Measurements on HfCl4 (P2/c) find a formation enthalpy of -239 kcal/mol. When HfCl₄ in C2/c is calculated with PBE+D3(BJ), the formation energy per atom is -1.95 eV per atom.
We ran HSE06 on CsSnClI2 in Pmmm (-1.5% uniaxial strain along [010]) and found that its theoretical bandgap is 2.32 eV.
We ran r²SCAN+rVV10 on ScTi6W in P-6m2 and found that its density of states within about 0.2 eV of the Fermi energy is 1.161 states/eV per atom.
We ran LDA on InAlNSb in P3m1 and found that its volume is 20.8 Å^3/atom.
We ran EAM (force field) on CoPdNi in P3m1 (-1% biaxial strain in the (11-20) plane) and found that its strain energy is 2.085 meV atom⁻¹ and its average in-plane stress (σxx + σyy)/2 (tensile > 0) is -2.680 GPa.
We ran PW91 on TiIrO₄ in Cmmm and found that its theoretical bandgap is 0.00 eV.
We ran PBE+D3(BJ) on CsAgF₃ perovskite and found that its density of states within about 0.2 eV of the Fermi energy is 0.223 states/eV per atom.
We ran r²SCAN on ordered Ge₀.₄Si₀.₆ in C2/m (-1% biaxial strain in the (001) plane) and found that its effective mass of electrons is 0.26 m_e.
We ran PBE on Ga₂BAs₃ in Imm2 (-3% biaxial strain in the (010) plane, other dimensions held) and found that its average nearest-neighbour interatomic distance is 2.195 Å, its distance from arsenic to the closest atom in its first coordination shell is 2.069 Å and its maximum distance from As to its first-shell neighbors is 2.448 Å.
In the lab, unstrained HfO2 (P21/c) shows a volume of 11.53 Å³/atom (diffraction). We ran PET-OMAD-S (machine-learned potential) on HfO2 in P42/nmc (+3% uniaxial strain along [001]) and found that its volume is 11.1 Å^3/atom.
When Si₂N₂O in Cmc2₁ (-0.5% biaxial strain in the (001) plane) is calculated with PBE, the harmonic average of the effective mass of holes over crystal directions is 2.552 m_e, the strain energy is 0.682 meV atom⁻¹ and the average in-plane stress (σxx + σyy)/2 (tensile > 0) is -1.667 GPa.
We ran PBE on AgCu₃O₂ in Cmce (+1% biaxial strain in the (001) plane) and found that its harmonic average of the effective mass of holes over crystal directions is 0.456 m_e.
In experiments on ZrN (Fm-3m), a = 4.577 Å (fcc) and the density is 7.09 g/cm³ (cubic, 298 K). We ran PBE on rock-salt ZrN and found that its cell length a is 4.594 Å, its density is 7.210 g cm⁻³, its average nearest-neighbour interatomic distance is 2.297 Å, its distance from nitrogen to the closest atom in its first coordination shell is 2.297 Å and its maximum distance from N to its first-shell neighbors is 2.297 Å.
We ran r²SCAN+rVV10 on Pb4SSeTe2 in Pm and found that its cell length a is 6.370 Å, its cell length b is 4.425 Å, its cell length c is 8.863 Å, its density is 7.943 g cm⁻³, its average nearest-neighbour interatomic distance is 2.993 Å and its β (conventional cell) is 90.18 °.
We ran r²SCAN+D3(BJ) on Pt4Se7Te in Cm (-2.4% biaxial strain in the (001) plane, other dimensions held) and found that its density of states within about 0.4 eV of the Fermi energy is 0.258 states/eV per atom, its strain energy is 11.53 meV atom⁻¹ and its average in-plane stress (σxx + σyy)/2 (tensile > 0) is -3.756 GPa.
We ran r²SCAN on a freestanding sheet of Nb₅S₈ (+3.2% biaxial strain in its plane) and found that its density of states within about 0.2 eV of the Fermi energy is 0.418 states/eV per atom.
When ordered Hf₀.₅Zr₀.₅VSi₂ in Pm is calculated with LDA, the average of the 7 shortest interatomic distances from the V site is 2.512 Å.
When ScInGaN₃ in P3m1 is calculated with PBE, the bulk modulus K is 137 GPa.
In experiments on Ba2N (R-3m), the volume is 35.03 Å³/atom (293 K, diffraction). We ran PBE+D3(BJ) on Ba₂N in R3̄m and found that its volume is 33.6 Å^3/atom.
When WO₃ in Cmcm (+2.4% biaxial strain in the (010) plane, other dimensions held) is calculated with PBE, the strain energy is 19.13 meV atom⁻¹ and the average in-plane stress (σxx + σyy)/2 (tensile > 0) is 8.748 GPa.
Experimentally, GaAs (P63mc) has a highest zone-centre phonon of 267 cm⁻¹ (nanostructure, Raman scattering at room temperature). When WZ GaAs is calculated with PBE+D3(BJ) (remark: without LO-TO splitting), the highest phonon wavenumber at q = 0 (without LO–TO splitting) is 270 cm⁻¹.
When a freestanding sheet of NiO (-1.5% biaxial strain in its plane) is calculated with CHGNet 0.3.0 (machine-learned potential), the strain energy is 3.440 meV atom⁻¹ and the mean in-plane 2D stress (positive = tensile) is -0.687 N/m.
When Co₃Ni₃Sn₄S₄ in Cm (+0.8% biaxial strain in the (001) plane) is calculated with PBEsol, the volume is 15.4 Å^3/atom.
When ordered Hf₀.₅Zr₀.₅O₂ in Pc (-1.5% biaxial strain in the (001) plane) is calculated with PBEsol, the theoretical minimum direct energy gap is 4.122 eV.